Simulation summary

crystal, space group, system, method, remark, result, observed
InAlSb2, P-4m2, -, DFT-PBEsol, -, elastic constant C33 69.36 GPa; elastic constant C44 31.61 GPa; Poisson's ratio (Hill average) 0.283; Vickers hardness (empirical estimate) 3.699 GPa; longitudinal speed of sound in a polycrystal 4.012 km/s; transverse speed of sound in a polycrystal 2.208 km/s, -
zinc-blende InP, F-43m, "+2% uniaxial strain along [111], other dimensions held", Vashishta (force field), without LO-TO splitting, top optical phonon 307 cm⁻¹, "unstrained InP (zinc blende (B3), F-43m): highest zone-centre phonon 306.9 cm⁻¹ (confocal micro-Raman)"
orthorhombic ZrTi3N2, Amm2, -, PBE+SOC, -, density of states within about 0.2 eV of the Fermi level 0.492 states/eV per atom, -
hexagonal NbSi2, -, -, DFT (LDA), -, energy of formation -0.64 eV per atom, formation enthalpy -138 kJ/mol (298 K)